Computed values

A slab model of the (101) surface of Ga2PdSc3 (around 9 Å thick, {310} surface in the parent cubic setting) was studied in MS-PBEl, where its work function Φ equals 3.48 eV.

Within r2SCAN, ZrCaSiGeO7 (P1) is found to have a CBM effective mass of 0.58 m0.

Within LDA, Al4Cu2RhCo (Cmm2) is found to have an average DOS within approximately ±0.4 eV of the Fermi level of 0.140 states/eV per atom.

Ir4LaSrGe4 (P4/mmm) was studied in r2SCAN, where its unit cell dimension a equals 4.202 Å and its lattice constant c equals 10.67 Å.

Au4InSb3 (Cm) was studied in TM, where its average DOS within approximately ±0.4 eV of the Fermi level equals 0.401 states/eV per atom.

A 2D form of CoTeMoO6 (P2_12_12) (2 ML) was studied in PBEsol+DMFT (remark: not the ground state), where its largest lasting magnetic moment of any d shell in the paramagnetic regime equals 2.876 μ_B and its largest equal-time local magnetic moment of any d shell equals 2.900 μ_B.

The (100) surface of Cu2NiO3 (Pmmn) (3.9 Å film) was studied in PBEsol+DMFT (remark: not the ground state), where its largest lasting magnetic moment of any d shell in the paramagnetic regime equals 1.859 μ_B and its largest equal-time local magnetic moment of any d shell equals 1.895 μ_B.

A (100)-oriented surface of La3NOS2 (C2/m) (slab thickness = 7.8 Å) was studied in HISS+SOC, where its calculated VBM–CBM gap equals 2.20 eV.

Within r2SCAN, the Mn_Pt× defect (next to 1 Mn and 11 Pt) in Pt8Mn (I4/mmm) (cell size N_atoms = 27) is found to have an average outward breathing displacement of the defect's nearest neighbours of -0.026 Å and a greatest distance moved by any host atom of 0.058 Å.

Within LDA, a sheet of Mo4S5Se2Te (Pm) (1 layer) is found to have a CBM effective mass of 0.59 m0.

Within r2SCAN, a (101)-oriented surface of MnGe2 (I4/mcm) (slab thickness = 13.2 Å) is found to have an average nearest-neighbor distance of 2.509 Å, a distance between the top and bottom atomic planes of the slab of 12.01 Å and a min. internuclear distance of 2.437 Å.

Within rev-vdW-DF2, Al3Pd4Zr (R-3m) is found to have an average DOS within approximately ±0.2 eV of the Fermi level of 0.575 states/eV per atom.

The Mn_Au defect in AuCo2S4 (I4_1/amd) (substituted fraction x = 1/4) was studied in MACE-MPA-0 (machine-learned potential), where its substitutional energy equals -1.60 eV.

Within r2SCAN, the V_Te× defect (6-fold site) in La4Te7 (Cmm2) (supercell of 33 atoms, under lanthanum-rich conditions) is found to have an E_f of -1.26 eV.

Within vdW-DF-C09, a (10-10)-oriented surface of Ag2IrY3 (P-3m1) (slab thickness = 12.8 Å) is found to have an average DOS within approximately ±0.2 eV of the Fermi level of 0.734 states/eV per atom.

Within r2SCAN, PdAgO2 (C2/m) is found to have a unit cell dimension a of 13.08 Å, a length of lattice vector b of 3.031 Å, a lattice constant c of 6.172 Å, a volumetric mass density of 7.503 g/cm^3, an average nearest-neighbor distance of 2.029 Å and a β angle of the conventional unit cell of 117.0 °.

Within HSE06+D3(BJ), a 2D form of MoWS2Se2 (Pmc2_1) (number of layers: 1) is found to have a calculated VBM–CBM gap of 2.08 eV. Experimentally, MoWS2Se2 (alloy, P63/mmc) has an optical gap of 1.74 eV (nanostructure, UV-Vis absorbance).

Within DD-RSH-CAM, the Nb_Zn defect in Ga2ZnO4 spinel (substituted fraction x = 1/4) (remark: doubtful: the moment doesn't fit the electron count, so bands are partly filled on this k-mesh) is found to have a calculated maximum gap around the Fermi energy of 3.301 eV, a calculated occupied-unoccupied gap of 0.000 eV, a cell spin magnetic moment of 2.25 μ_B and a largest on-site spin moment of 1.658 μ_B.

The Pt_Ag defect (14-fold site) in Ag3ZrSc4 (P4/mmm) (substituted fraction x = 1/12) was studied in MACE-MPA-0 (machine-learned potential), where its substitutional energy equals -2.10 eV.

A (10-10)-oriented surface of RhMg2Si (P6_3/mmc) (slab thickness = 3.6 Å) was studied in HISS, where its work function Φ equals 2.79 eV.

Ta4Nb2Zr2Si3Ge (I4mm) was studied in AM05, where its average DOS within approximately ±0.4 eV of the Fermi level equals 0.463 states/eV per atom.

Within r2SCAN, the V_Rb× defect in RbBC4N4 (I4_1/a) (cell size N_atoms = 40) is found to have a cell spin magnetic moment of 1 μ_B and a largest on-site spin moment of 0.031 μ_B.

The V_Zr× defect in FeMnZrHf (F-43m) (32-atom supercell, referenced to the pure elements) was studied in PBEsol, where its E_f equals 4.63 eV.

Within HSE06, a (100)-oriented surface of Ni2ZrSi2 (I4/mmm) (slab thickness = 5.6 Å) is found to have an average DOS within approximately ±0.2 eV of the Fermi level of 0.512 states/eV per atom.

Within HSE06, a neutral Se vacancy (next to 2 Ga) in In4Ga3AlSe8 (P-42m) (32-atom cell, from the pure elements) (remark: doubtful: it includes the strain energy of another functional's geometry) is found to have an E_f of 2.16 eV.

Within TASK, a slab model of the (10-10) surface of AlCu2 (film thickness ~11 Å, {211}-oriented with respect to the parent cubic axes, Pt in place of the outermost Al) is found to have a work function Φ of 4.52 eV.

Within HSE06, a slab model of the (100) surface of AuPtLaSi2 (thickness t ≈ 11 Å (ordered-cell indices), Pd substitution at the outermost Au sites) is found to have an average DOS within approximately ±0.2 eV of the Fermi level of 0.341 states/eV per atom.

A (100) film of Ti2NbC (about 10 Å thick (on the ordered crystal's own axes), with Al for the outermost Ti) was studied in PBEsol, where its work function Φ equals 4.37 eV.

Bi2ScSbTe6 (Pm) was studied in LDA (remark: doubtful: it includes the strain energy of another functional's geometry), where its E_form equals -0.41 eV per atom.

Within MVS, RhCoRu2Hf8 (I4/mmm) is found to have a magnetization M of 0.06 μB/atom.

Within HSE06, a slab model of the (110) surface of NiV (around 9 Å thick, {100} surface in the parent cubic setting) is found to have an average DOS within approximately ±0.2 eV of the Fermi level of 0.755 states/eV per atom.

Within PBEsol, Rh2V3Ta3 (R32) is found to have a C33 of 351.9 GPa, a C44 of 133.4 GPa, a ν (Hill average) of 0.298, a polycrystalline longitudinal sound velocity of 5.535 km s⁻¹, a transverse acoustic velocity vT in polycrystalline form of 2.967 km s⁻¹ and a Debye temperature from elastic wave velocities of 400.4 K.